Crystal, Symmetry, System, Theory, Remark, Result, expt.
TaB3, "R-3m, No. 166", -, DFT-r2SCAN, -, formation energy per atom -0.50 eV per atom, -
Ba3Ga4Sn2, "C2/m, No. 12", -, DFT-r2SCAN, -, DOS within ~0.2 eV of EF 0.377 states/eV per atom, -
Cu2MoO4, "C2/c, No. 15", -, evGW0@r2SCAN, -, computed minimum direct energy gap 1.966 eV, -
NbW4, I4/m, -, DFT-HSE06, -, "elastic stiffness constant C33 523.4 GPa; elastic stiffness constant C44 122.7 GPa; Poisson's ratio (Voigt–Reuss–Hill average) 0.298; longitudinal sound speed in the polycrystalline material 5.328 km/s; speed of sound (shear waves, polycrystal) 2.859 km/s; Debye temperature ΘD from the average sound velocity 376.1 K", -
SnO, "Cmce, No. 64", -, r2SCAN+rVV10, -, hole effective mass mh* harmonically averaged over directions 0.728 m_0, -
Mg2SO4, "P2/c, No. 13", -, MACE-MPA-0+D3(BJ) (machine-learned potential), -, "shear modulus (VRH average) 25.21 GPa; VRH Young's modulus 63.48 GPa; Poisson's ratio (Voigt–Reuss–Hill average) 0.259; longitudinal sound speed in the polycrystalline material 5.746 km/s; speed of sound (shear waves, polycrystal) 3.277 km/s; Debye temperature ΘD from the average sound velocity 443.4 K", -
ordered Mg0.25Cd0.75Te, "I-42m, No. 121", +0.75% isotropic strain within the (110) plane, DFT-PBEsol, -, computed energy gap 1.00 eV, -
Nb3GeO6, "P6322, No. 182", +1.6% isotropic strain within the (0001) plane, DFT-PBEsol, -, mean atomic volume 13.3 Å^3/atom, -
CrTi2HfN4, "R3m, No. 160", at a pressure of 4 GPa, OFR2, -, net magnetic moment μ 0.27 μ_B/atom, -
ordered Nb2WSi1.5Ge0.5, "Imma, No. 74", -, DFT-r2SCAN, -, DOS within ~0.4 eV of EF 0.551 states/eV per atom; energy per atom referenced to the Amm2 atomic arrangement 2.561 meV per atom, -
MoPt7, "I4/mmm, No. 139", -, DFT-r2SCAN, -, formation energy per atom -0.16 eV per atom, -
trigonal BaSi2, -, -, WC, -, mean atomic volume 24.9 Å^3/atom, volume = 25.20 Å³/atom (diffraction)
MnN, I4/mmm, -, RPA@PBEsol, doubtful: it includes the strain energy of another functional's geometry, formation energy per atom -0.24 eV per atom, -
Ta2WFe, "P4/mmm, No. 123", magnetic moments reversed on every other (001) plane, DFT (LDA), -, mean atomic volume 14.9 Å^3/atom, -
ordered TiSSe0.5Te0.5, "Cm, No. 8", -, DFT-HSE06, -, computed energy gap 0.00 eV, -
Ag2CdSiSe2Te2, C2, -, MACE-MPA-0 (machine-learned potential), -, "shear modulus (VRH average) 12.45 GPa; VRH Young's modulus 33.79 GPa; Poisson's ratio (Voigt–Reuss–Hill average) 0.358; longitudinal sound speed in the polycrystalline material 3.221 km/s; speed of sound (shear waves, polycrystal) 1.517 km/s; Debye temperature ΘD from the average sound velocity 164.4 K", -